Computed values

| crystal | symmetry | case | functional | atomic volume [Å³ per atom] | expt. |
|---|---|---|---|---|---|
| Na2AlBZrO6 | R3m | - | PBEsol | 13 | - |
| Ga5AlP6 | C222 | biaxially strained by +2.4% in the (001) plane | r2SCAN | 21 | - |
| NiAu | C2/m | biaxially strained by -2% in the (100) plane | PBE | 14 | - |
| cubic perovskite SrSnO3 | - | P = 5 GPa | PBEsol | 13 | SrSnO3 (Pnma) at ambient pressure: volume 13.07 Å³/atom (diffraction) |
| Mg3AsBi | Cmme | P = 1 GPa | PET-OMat-S (machine-learned potential) | 27 | - |
| TiTa2Nb3N6 | P3m1 | biaxially strained by +0.8% in the (0001) plane | PBEsol | 11 | - |
| Hf2Au | I4/mmm | - | r2SCAN | 20 | volume 20.19 Å³/atom (diffraction) |
| Ca3Mn3SiGe2 | P63/mmc | - | PBE | 22 | - |
| MgZn2O3 | Cm | - | MACE-MPA-0+D3(BJ) (machine-learned potential) | 12 | - |
| Ba2BiTaO6 | Pmm2 | biaxially strained by +1.5% in the (001) plane | PBE | 18 | - |
| Fe5CoSe6 | P-3m1 | +1.5% uniaxial strain along [11-20] | PET-OMat-S (machine-learned potential) | 16 | - |
| tetragonal MoSi2 | - | - | PBE | 14 | volume 13.42 Å³/atom (diffraction) |